zirconium manganese gallium germanide (ZrMn6Ga2Ge4) (space group P6/mmm) / DFT (r2SCAN) / largest atomic magnetic moment 2.48 Bohr magnetons / magnetisation μ0M 0.81 T / absolute spin polarisation at the Fermi level 26 % / E(lowest non-FM order) − E(FM) 20.6 meV per magnetic atom
Fe2MnGa intermetallic (space group P4/mmm), ISPIN = 1 / DFT (r2SCAN) / calculated density 8.98 g/cm³ / energy of cohesion 3.36 eV per atom / density of states at the Fermi level 1.51 per eV per atom
barium manganese arsenide (BaMnAs2) (space group P2_1/m) / DFT (r2SCAN) / ΔEf -1.0 eV per atom
Zr3Co4Sn intermetallic (space group R-3m) / DFT (r2SCAN) / ΔEf -0.4 eV per atom
potassium indium telluride (KInTe2) (space group I4/mcm) / r²SCAN+rVV10 / calculated density 5.01 g/cm³ / signed distance to the hull of all other phases (positive above) -95 meV atom⁻¹ / energy of cohesion 3.03 eV per atom
potassium fluoride (KF3) (space group I4/mcm) / r²SCAN+rVV10 / modulus of rigidity 11 GPa / Young's modulus (Y) 29 GPa
Na3VO4 (space group Pmn21) / DFT (PBE) / net magnetic moment μ 0.0 μB/atom
FeOCl-type BrNZr / rev-vdW-DF2 / calculated band gap Eg 1.8 eV
F12LaSb3 (space group R3m) / r²SCAN+D3 / ΔEf -2.9 eV per atom
CsNaAg2Te2 (space group P-6m2) / r²SCAN+rVV10 / calculated density 5.55 g/cm³ / energy of cohesion 2.87 eV per atom
CrH2MnO4 (space group P1) / r²SCAN+U / largest atomic magnetic moment 3.31 Bohr magnetons / magnetisation μ0M 0.00 T / E(lowest non-FM order) − E(FM) -8 meV per magnetic atom
potassium silver oxide (KAgO) (space group I4/mmm) / r²SCAN+rVV10 / calculated density 4.21 g/cm³ / signed distance to the hull of all other phases (positive above) -26 meV atom⁻¹ / energy of cohesion 3.20 eV per atom; vs lab value: KAgO (tetragonal, I-4): density = 4.04 g/cm³ (X-ray density)
sodium iron oxide (NaFe5O8) (space group P4_332) / r²SCAN+U (remark: the magnetic order is undecided) / net magnetic moment μ 0.4 μB/atom
H3MnO3 (space group Cc) / r²SCAN+rVV10 / ΔEf -1.4 eV per atom; vs lab value: H3MnO3 (phase not stated): formation enthalpy = -221 kcal/mol (298 K)
Ba2Mn2OSb2 (space group P6_3/mmc) / DFT (r2SCAN) / largest atomic magnetic moment 3.69 Bohr magnetons / magnetisation μ0M 0.00 T / E(lowest non-FM order) − E(FM) -100 meV per magnetic atom
VMnRh2 (space group Fm-3m), transition: Curie / PBE force theorem, mean field / TC (MFA, magnetic force theorem) 413 K
titanium tin oxide (TiSn2O4) (space group P2_1/c) / r²SCAN+rVV10 / ΔEf -2.2 eV per atom
Br2OV (space group Imm2) / r²SCAN+U+rVV10 / atomic volume 21 Å³/atom
rubidium zirconium fluoride (Rb2ZrF6) (space group P-3m1) / hybrid DFT (HSE06) / calculated band gap Eg 9.1 eV
scandium aluminum carbide (ScAl3C3) (space group R3m) / hybrid DFT (HSE06) / calculated band gap Eg 1.3 eV
silver fluoride (Ag3F8) (space group P-1) / hybrid DFT (HSE06) / ΔEf -1.0 eV per atom
bismuth iron aluminum oxide (Bi2FeAlO6) (space group C2/m) / DFT (PBEsol) / ΔEf -1.7 eV per atom
barium iron selenide (BaFe2Se3) (space group Amm2) / r²SCAN+rVV10 / atomic volume 25 Å³/atom; vs lab value: BaFe2Se3 (Pnma): volume = 24.50 Å³/atom (5 K, diffraction)
thallium vanadium oxide (Tl4V2O7) (space group P-3m1) / DFT (r2SCAN) / calculated density 7.21 g/cm³ / signed distance to the hull of all other phases (positive above) -18 meV atom⁻¹ / energy of cohesion 4.76 eV per atom; vs lab value: Tl4V2O7 (phase not stated): density = 8.21 g/cm³ (292 K)